Calculated properties

* Pb$_{7}$S$_{6}$Se$_{2}$Sn (space group P2/m), +3% (100) biaxial strain, out-of-plane dimension fixed: PBE0 (remark: doubtful: the k-points may have missed a band edge, or a crossing of bands) calculated minimum vertical band gap 1.352 eV
* CdMg$_{2}$Se$_{2}$Te (space group Cmc2$_{1}$): HSE06 E$_{f}$ -1.10 eV per atom
* CoYZn$_{4}$ (space group F$\bar{4}$3m), under 2.5 GPa pressure: GGA-PBEsol electron effective mass m* 0.86 m_0
* C5FeS5 (space group C2/c): r²SCAN (remark: doubtful: it includes the strain energy of another functional's geometry) E$_{f}$ 0.64 eV per atom
* La$_{2}$Ni$_{3}$Pt (space group R$\bar{3}$m): WC calculated energy gap 0.00 eV
* ordered Ga$_{0.8}$Al$_{0.2}$As (space group I$\bar{4}$), (001)-plane biaxial strain: +0.5%: r²SCAN electron effective mass m* 0.07 m_0
* EuCuAs (space group P4/nmm): GGA-PBEsol average DOS within approximately ±0.2 eV of the Fermi level 1.520 states/eV per atom, spin polarization around the Fermi energy 96.09 %, maximum site-projected spin moment 6.563 Bohr magnetons, energy per atom referenced to the I41md structure 48.74 meV per atom; vs observed: EuCuAs (hexagonal BeZrSi-type, P63/mmc): ordered moment = 6.95 μB (for Eu, 1.5 K, powder neutron diffraction)
* B$_{2}$TiV (space group Pmc2$_{1}$), under 10 GPa pressure: r²SCAN average DOS within approximately ±0.2 eV of the Fermi level 0.394 states/eV per atom
* CuInOTe (space group P4/nmm): SCAN calculated energy gap 0.00 eV
* AgAl$_{3}$Ti$_{2}$ (space group P6$_{3}$/mmc): SCAN average DOS within approximately ±0.4 eV of the Fermi level 0.558 states/eV per atom, spin polarization around the Fermi energy -28.26 %, maximum site-projected spin moment 0.772 Bohr magnetons
* AgGaHg$_{2}$S$_{4}$ (space group I$\bar{4}$2m): GGA-PBEsol a 5.773 Å, c-axis lattice parameter 11.21 Å, density 6.282 g/cm3, average nearest-neighbour interatomic distance 2.396 Å
* CaInGaTe4 (space group I-4): r²SCAN (remark: doubtful: it includes the strain energy of another functional's geometry) E$_{f}$ -0.77 eV per atom